Calculated properties

As measured, SnO2 (P42/mnm) has a volume of 11.91 Å³/atom (diffraction). With r2SCAN meta-GGA, we obtain for tin oxide (SnO2) (I4/m) an average volume per atom of 15.1 A^3/atom. With r2SCAN meta-GGA, we obtain for SrZr2NbN5 (P63/mmc) an average volume per atom of 13.5 A^3/atom. Measurements on CuO (C2/c) find a volume of 9.85 Å³/atom (diffraction). With r2SCAN+U, we obtain for copper oxide (CuO) (Pbam) an average volume per atom of 10.4 A^3/atom. With r2SCAN+rVV10, we obtain for ruthenium tungsten oxide (Ru2WO7) (P-1) an average volume per atom of 10.9 A^3/atom. Calculations on ZnNbF6 (P42/m) with r2SCAN meta-GGA yield an average volume per atom of 14.0 A^3/atom. With r2SCAN+rVV10, we obtain for HfZrSnO6 (P21/c) an average volume per atom of 11.8 A^3/atom. With r2SCAN meta-GGA, we obtain for lutetium ruthenium oxide (Lu2RuO6) (P2/c) an average volume per atom of 11.8 A^3/atom. With r2SCAN meta-GGA, we obtain for GdAlO2 (P-3) an average volume per atom of 12.5 A^3/atom. Calculations on hafnium molybdenum nitride (HfMoN) (P4/nmm) with r2SCAN meta-GGA yield an average volume per atom of 13.1 A^3/atom. With HSEsol, we obtain for cesium protactinium selenide (CsPaSe3) (Pm-3m) an average volume per atom of 32.4 A^3/atom. Calculations on barium chromium telluride (BaCr2Te4) (P2/c) with r2SCAN meta-GGA yield an average volume per atom of 32.9 A^3/atom. With r2SCAN+U, we obtain for SrCr3O4 (Pm-3n) an average volume per atom of 12.1 A^3/atom.